DFT results

1. Sb4AlP2As3 [I-4m2]: DFT-PBEsol V/N 27.4 A^3/atom
2. wurtzite GaN [P63mc]: DFT-PBEsol lowest zone-centre optic mode frequency (negative when imaginary) 136.1 cm-1, mean electronic dielectric constant ε∞ 5.860, orientationally averaged refractive index in the long-wavelength limit 2.421; vs lab value: electronic permittivity 5.3, refractive index 2.4 (hexagonal)
3. AlIn5P6 [Pm]: PET-OMat-S (machine-learned potential) V/N 25.4 A^3/atom
4. Co7Mn [P4/mmm], +1% biaxial strain in the (001) plane: DFT-PBEsol out-of-plane strain normal to (001) -1.522 %
5. V4Co2Si5 [Ibam]: DFT-PBE V/N 12.3 A^3/atom
6. anatase HfO2 [I41/amd], +3.6% shear strain between [110] and [001]: DFT-PBEsol (remark: without LO-TO splitting) top zone-centre optical mode 657 cm-1; vs lab value: unstrained HfO2 (P21/c): highest zone-centre phonon 773 cm⁻¹ (Raman scattering)
7. Na2RuO3 [C2/m]: MACE-MPA-0 (machine-learned potential) V/N 11.7 A^3/atom; vs lab value: Na2RuO3 (C2/c): volume 11.30 Å³/atom (diffraction)
8. PbTaSe2 [P-6m2]: DFT-r2SCAN (remark: without LO-TO splitting) top zone-centre optical mode 275 cm-1
9. In2AlGaAs4 [Pm]: DFT-PBEsol V/N 25.3 A^3/atom
10. In2Ba3O6 [I4/mmm], +2.4% uniaxial strain along [001], other dimensions held: DFT-PBEsol mean nearest-neighbor separation 2.266 Å, shortest In–neighbor distance in the first coordination shell 2.092 Å, first-shell In bond distance (max.) 2.135 Å
11. ordered W0.5Mo0.5Co3 [P-6m2], at 20 GPa: DFT-PBE V/N 10.8 A^3/atom
12. CuLaRbO3 [Imm2], at 6 GPa: revTPSS N(E) within ~0.2 eV of EF 0.144 states/eV per atom